## bcc In
DFT-PBE results
density of states within about 0.2 eV of the Fermi level: 0.502 states/eV per atom
mean Fermi velocity: 13.86 10⁵ m/s
elastic constant C11: 33.90 GPa
elastic constant C12: 34.72 GPa
elastic constant C44: 9.14 GPa

## ordered Hf0.25Ti0.25Zr0.5O2 (I-42m, #121), +1.5% biaxial strain in the (001) plane
revTPSS results
calculated smallest direct gap: 3.617 eV

## VCdO3 (Pnma, #62)
PBE+U results
volume: 14.2 Å³/atom
experiment: volume = 13.39 Å³/atom (diffraction)

## Ni2SrGe2 (I4/mmm, #139)
vdW-DF-cx results
volume: 17.4 Å³/atom

## WCrSb2 (P-3m1, #164)
DFT-PBEsol results
calculated band gap: 0.00 eV

## GaMo3 (Cmmm, #65)
PET-OMat-S (machine-learned potential) results
volume: 15.7 Å³/atom
experiment: GaMo3 (Pm-3n): volume = 15.06 Å³/atom (40 K, diffraction)

## Co2Ni2Cu (R3m), +0.75% biaxial strain in the (0001) plane
DFT (LDA) results
lattice constant a: 2.443 Å
lattice constant c: 29.85 Å
density: 9.650 g/cm³
mean distance to the nearest neighbour: 2.414 Å
shortest distance from Cu to its first shell of neighbours: 2.443 Å
longest distance from Cu to its first shell of neighbours: 2.480 Å

## GaN (P63/mmc, #194)
DFT-PBE results
remark: doubtful: it includes the strain energy of another functional's geometry
energy relative to the wurtzite structure: 490.5 meV/atom

## CsCl-type CsI (Pm-3m, #221), at 1.5 GPa
TASK results
calculated smallest direct gap: 6.109 eV
experiment: CsI (B2 (CsCl-type), Pm-3m) at ambient pressure: band gap = 6.3 eV

## Ga5Cl9 (R-3c), at 6 GPa
DFT-r2SCAN results
calculated smallest direct gap: 2.586 eV

## epsilon-Hf3N2
DFT-r2SCAN results
density of states within about 0.2 eV of the Fermi level: 0.254 states/eV per atom

## ordered PbZr0.5Ti0.5O3 (Pmm2, #25)
DFT-PBEsol results
volume: 13.6 Å³/atom

## ordered Hf0.25Ti1.75N (Imm2, #44)
PET-OMAD-S (machine-learned potential) results
volume: 12.4 Å³/atom

## hcp Ru (P63/mmc)
GFN1-xTB (tight binding) results
volume: 14.1 Å³/atom
experiment: volume = 13.55 Å³/atom (diffraction)

## BP (P63/mmc)
DFT-HSE06 results
calculated band gap: 0.40 eV
experiment: BP (adamantine, F-43m): band gap = 2.0 eV (300 K)

## GaAl2YO6 (R3, #146)
SevenNet-l3i5 (machine-learned potential) results
lowest optical phonon at the zone centre (negative if imaginary): 167.8 cm⁻¹